DFT results

At the r2SCAN+rVV10, with independent particles level, Co3PtTe8 (C2/m) shows a k_film(365 nm) of 2.45 and an optical constant n of the film at a wavelength of 365 nm of 2.17.

According to the Bethe-Salpeter equation for an X-ray absorption spectrum (on r2SCAN's bands), ZrGeO4 (I41/a) has an O K-edge XANES first-peak cross section (BSE) of 1.49 Mb.

At the DFT (r2SCAN) level, silver tellurite (P21/c) shows a bulk modulus of 38 GPa.

At the DFT (r2SCAN) level, a (100) slab of Cd5OS4 (I-4) shows a surface energy per unit area of 0.64 J/m^2.

According to DFT (r2SCAN), Sc6FeSb2 (P-62m) has a maximum local magnetic moment of 2.37 Bohr magnetons, a magnetic polarization J of 0.04 T, a magnitude of the spin polarisation P at the Fermi energy of 56 % and an energy change from FM to the most stable non-FM ordering of 21 meV per magnetic atom.

At the r2SCAN+U, with independent particles level, VSbO5 (C2/c) (gap: own, wavelength: 365, period: 100, width: 30, height: 150) shows an optical constant n of the film at a wavelength of 365 nm of 2.68 and a k_film(365 nm) of 0.28.

According to r2SCAN+rVV10, Ga4Bi3As (P-43m) has a volumetric mass density of 7.00 g/cm³, an E_coh of 2.92 eV per atom and a Fermi-level density of states of 0.03 per eV per atom.

According to DFT (r2SCAN), Zr5Co4Ni (P4/mmm) has a bulk modulus of 135 GPa.

According to DFT (r2SCAN), a (10-10) slab of InTi4N3 (P63/mmc) has an E_vac − E_F of 3.37 eV.

According to MPB, on r2SCAN with the gap of HSE06, Cu2MgIn2S5 (C2221) has a smallest centre-to-centre separation of a waveguide pair at λ = 1310 nm of 1313 nm.

According to DFT (r2SCAN), MgZn2P2 (P-3m1) has an ε(0) of 25.5.

According to DFT (r2SCAN), YMoN2 (P-1) (temperature: 300) has a c-axis lattice thermal conductivity at 300 K from the Boltzmann transport equation with r2SCAN of 16.63 W/(m K).

According to hybrid DFT (HSE06), barium bismuth tantalate (I4/mmm) has a calculated band gap E_g of 3.53 eV.

According to DFT (r2SCAN), a (100) slab of Fe3Co4Ga (P4/mmm) has a surface energy per unit area of 2.50 J/m^2.

At the r2SCAN+rVV10 level, a (10-13) slab of Sn3Te2Se (P-3m1) (remark: perhaps lowered by a distortion) shows a surface energy per unit area of 0.34 J/m^2.

According to DFT (r2SCAN), monazite-type LaAsO4 (P21/c) has a bulk modulus of 106 GPa.

At the an optimally tuned hybrid (PBE-based, with a spin-orbit correction) level, stannite CuZn2GaSe4 (I-42m) shows a calculated optimally tuned hybrid-functional separation between the lowest direct gap and the fundamental gap of 0.00 eV.

According to r2SCAN+rVV10, CuHg2InSe4 (I-42m) has a G-modulus of 17 GPa and an E-modulus of 46 GPa.

At the DFT (r2SCAN) level, a (116) slab of In2AlP3 (I-4m2) shows a surface energy per unit area of 0.80 J/m^2.

According to r2SCAN+rVV10, CaNi4O6 (Cmcm) has a G-modulus of 79 GPa and an E-modulus of 208 GPa.

At the Boltzmann equation in r2SCAN+U level, spinel iron orthogermanate (remark: without scattering by spins) shows a minimum over directions of the lattice thermal conductivity κ_l at 300 K from Boltzmann transport using r2SCAN with a Hubbard U correction of 12.72 W/(m K) and a κ_l,avg at T = 300 K from r²SCAN+U of 13.43 W/(m K).

According to r2SCAN+rVV10, from the optical spectrum, CdSn2As2 (R-3m) has an intraband plasma energy ħω_p of 5.02 eV.

According to r2SCAN+U+rVV10, orthorhombic La2TiO5 has a volume per atom of 15.4 Å³ per atom. As measured, it has a volume of 15.47 Å³/atom (diffraction).

At the DFT-PBEsol level, lanthanum monogermanide (Pnma) shows a magnetic moment of 0.00 μ_B/atom.

At the r2SCAN+rVV10 level, the (110) surface of Cs2NaBiCl6 (Fm-3m) (remark: may be polar) shows a surface energy per unit area of 0.79 J/m^2.

At the DFT (r2SCAN) level, a (010) slab of Sr3ZnAl4 (Pmmn) shows an E_vac − E_F of 1.82 eV.

According to DFT (r2SCAN), a (010) slab of Ta3W (Immm) has an E_vac − E_F of 4.84 eV.

At the r2SCAN+rVV10 level, a (001) slab of BiScTe3 (P2/m) shows an IP of 5.77 eV.

According to DFT (r2SCAN), the (010) surface of HfNb2C2 (Immm) has an E_vac − E_F of 3.75 eV.

At the DFT (r2SCAN) level, a (410) slab of MgCuAs (Pnma) shows a surface energy per unit area of 0.65 J/m^2.

At the DFT (r2SCAN) level, Sc3Hf4N8 (C2/m) shows a magnetic moment of 0.00 μ_B/atom.

According to r2SCAN+rVV10, alpha-GeTe (R3m) has a volume per atom of 27.2 Å³ per atom. In the lab, GeTe (Fm-3m) shows a volume of 27.16 Å³/atom (diffraction).